DFT results

formula, space group, case, method, remark, result, measured
orthorhombic dicalcium stannate (Ca₂SnO₄), "Pbam, no. 55", "Zr incorporated on the Sn sublattice, 1 in 4", SCAN+rVV10, doubtful: it includes the strain energy of another functional's geometry, ΔE_sub -5.36 eV, -
trigonal TiMo₂RuN₄, "P-3m1, no. 164", "B incorporated on the N sublattice (next to 3 Mo and 3 Ru), 1 in 16", r2SCAN+rVV10, -, density of states N(E) averaged over approximately E_F ± 0.4 eV 0.542 states/eV per atom, -
monoclinic LaCO, "C2/m, no. 12", "(010) facet, 5.9 Å film", DFT (PBEsol), -, average nearest-neighbor distance ⟨d_NN⟩ 1.941 Å; height difference between the highest and lowest nuclei in the film 4.038 Å; smallest interatomic separation 1.263 Å, -
Nb6CN2, P312, -, r2SCAN+rVV10, -, density of states N(E) averaged over approximately E_F ± 0.4 eV 0.340 states/eV per atom, -
monoclinic NbTi₃Si₃Ge, "Pm, no. 6", -, r2SCAN+D3(BJ), -, density of states N(E) averaged over approximately E_F ± 0.4 eV 0.534 states/eV per atom, -
trigonal Cu₂In₃, "P-3m1, no. 164", "Sn incorporated on the In sublattice (11-fold site), 1 in 18", r2SCAN+D3(BJ), -, ΔE_sub 0.33 eV, -
hexagonal Pd₂Sn, "P-62m, no. 189", -, BEEF-vdW, doubtful, density of states N(E) averaged over approximately E_F ± 0.2 eV 0.290 states/eV per atom, -
trigonal Mg₃Nb₆O₁₁, "P-3m1, no. 164", "Pb incorporated on the Nb sublattice, 1 in 12", DFT (r2SCAN), -, total spin magnetic moment of the cell 1 μB; largest on-site spin moment 0.110 μB, -
tetragonal Ta₂Ru₃Al, "P4/mmm, no. 123", "(101) facet, 5.9 Å film", AM05, doubtful: it includes the strain energy of another functional's geometry, surface energy 3.37 J m-2, -
orthorhombic Ga₂BN₂P, "Imm2, no. 44", -, DFT (r2SCAN), -, mean atomic volume 11.6 A^3/atom, -
Ag8Ge, I4/mmm, "(100) surface, 17.2 Å film", BEEF-vdW, doubtful: it includes the strain energy of another functional's geometry, surface energy 0.85 J m-2, -
InGa4NAs4, R3m, "(11-20) surface, 5.9 Å film", DFT (LDA), doubtful: it includes the strain energy of another functional's geometry, surface energy 0.82 J m-2, -
SnGe3Si3C, Pm, -, DFT (r2SCAN), -, ΔE_f 0.28 eV/atom, -
RhNiCuGa, F-43m, "(110) surface, 4.1 Å film", MACE-MPA-0 (machine-learned potential), -, surface energy 1.40 J m-2, -
cubic GdSc₃Cu₁₆Ga₄, "P-43m, no. 215", -, DFT (PBEsol), -, mass density 8.014 g/cm³; average nearest-neighbor distance ⟨d_NN⟩ 2.552 Å; a 6.903 Å; average distance d_avg from Gd to the 16 nearest atoms 2.947 Å; average distance d_avg from Sc to the 16 nearest atoms 2.877 Å, -
rhombohedral CsRb₂BiF₆, "R3, no. 146", "Zr incorporated on the Bi sublattice, 1 in 4", DFT (PBEsol), -, a 6.899 Å; c-axis lattice parameter 16.73 Å; average nearest-neighbor distance at the 6-coordinate dopant site 2.019 Å; lattice volume change on a per-atom basis -1.696 %, -
monoclinic In₃Al₂P₅, "C2, no. 5", -, hybrid DFT (HSE06), -, calculated minimum direct band gap 2.405 eV, "In3Al2P5 (alloy, P63mc): band gap = 2.23 eV (nanostructure, 300 K, photoluminescence)"
MgPb3S2Se2, R-3m, -, DFT (LDA), doubtful: it includes the strain energy of another functional's geometry, ΔE_f -0.75 eV/atom, -
orthorhombic Bi₂Se₂Te, "Immm, no. 71", "(100) facet, 12.7 Å film", TASK, -, CBM depth below vacuum 3.80 eV, -
orthorhombic Sc₃Pt₂Al, "Immm, no. 71", "(100) facet, 3.5 Å film", r2SCAN+SOC, -, calculated bandgap 0.00 eV, -
cubic strontium boride (SrB₆), "Pm-3m, no. 221", "(110) facet, 8.9 Å film", TPSS, doubtful: it includes the strain energy of another functional's geometry, surface energy 2.87 J m-2, -
monoclinic In₅Al₃P₈, "Cm, no. 8", "Ge incorporated on the P sublattice (site 1 of 8), 1 in 16", DFT (PBEsol), "doubtful: the moment doesn't fit the electron count, so bands are partly filled on this k-mesh", total spin magnetic moment of the cell 0.556 μB; largest on-site spin moment 0.126 μB, -
monoclinic Sc₂FeZnB, "C2/m, no. 12", -, DFT (r2SCAN), -, density of states N(E) averaged over approximately E_F ± 0.4 eV 0.622 states/eV per atom; spin polarisation near the Fermi level -35.84 %; largest on-site spin moment 1.618 μB, -
trigonal Hf₁₀Ge₇, "P-31m, no. 162", -, DFT (r2SCAN), -, density of states N(E) averaged over approximately E_F ± 0.4 eV 0.501 states/eV per atom, -
orthorhombic Cd₂HgO₃, "Imm2, no. 44", "(010) facet, 21.7 Å film", hybrid DFT (HSE06), -, CBM depth below vacuum 5.67 eV, -
tetragonal Ag₂Bi₂O₂SSe, "P4mm, no. 99", "Pb incorporated on the Bi sublattice (site 2 of 2), 1 in 8", r2SCAN+rVV10, doubtful: it includes the strain energy of another functional's geometry, ΔE_sub 0.31 eV, -
stannite Cu2HgSnSe4, I-42m, "Ta substituting for Sn, 1 in 4", AM05, doubtful: it includes the strain energy of another functional's geometry, ΔE_sub 0.33 eV, -
tetragonal Pt₅Ag₄, "I4/mmm, no. 139", "(110) facet, 12.0 Å film", HISS, -, work function Φ 4.86 eV, -
SbAsTe3, C2/m, "sheet, 1 layer", r2SCAN+D3(BJ), -, CBM depth below vacuum 4.27 eV, -
Sr2Rh, Fm-3m, "(111) surface, 8.3 Å film", SCAN+rVV10, doubtful: it includes the strain energy of another functional's geometry, surface energy 0.56 J m-2, -
triclinic Cu₄In₂Al₂S₆TeSe, "P1, no. 1", -, DFT (PBEsol), -, electron effective mass 0.12 mₑ, -
orthorhombic MgTi₄N₅, "Immm, no. 71", -, PET-MAD-S 1.6 (machine-learned potential), -, mean atomic volume 9.6 A^3/atom, -